Crystal & Space group & System & Theory & Mean atomic volume [Å^3/atom] & experimental value \\
\hline
orthorhombic CuMgPCl & Pmm2, #25 & 1.5 GPa & DFT-LDA & 20 & - \\
Sn2GeSiO8 & Cmm2 & +2% biaxial strain in the (001) plane & rigid-ion Morse (force field) & 11 & - \\
tetragonal Pb₄AuPd & I422, #97 & (001) biaxial strain, ε = -2.4% & r2SCAN meta-GGA & 25 & - \\
rhombohedral Al₂NP & R3m, #160 & - & DFT (PBEsol) & 15 & - \\
L12 Al₃Sc & Pm3̄m, #221 & 12 GPa & r2SCAN meta-GGA & 15 & - \\
tetragonal AlV₂O₄ & I4₁/amd, #141 & - & SevenNet-l3i5 (machine-learned potential) & 11 & AlV2O4 (Fd-3m): volume = 9.82 Å³/atom (diffraction) \\
tetragonal Zn₂Ni₂SbAs & P4mm, #99 & uniaxial strain ∥ [001]: -0.5% & optB88-vdW & 15 & - \\
tetragonal Al₃Ni₉C & P4/mmm, #123 & (001) biaxial strain, ε = +1.2% & DFT (PBE) & 11 & - \\
orthorhombic ordered Sn₀.₅Ge₀.₅O₂ & Cmmm, #65 & uniaxial strain ∥ [001]: +1.5% & DFT (PBE) & 12 & - \\
Cs2AgCrCl6 & P-3m1 & -1% uniaxial strain along [11-20] & PET-OMat-S (machine-learned potential) & 31 & - \\
monoclinic Al₂Lu₅LaO₁₂ & Cm, #8 & - & r2SCAN meta-GGA & 13 & - \\
tetragonal MgSn₅O₆ & P4mm, #99 & - & DFT-LDA & 17 & - \\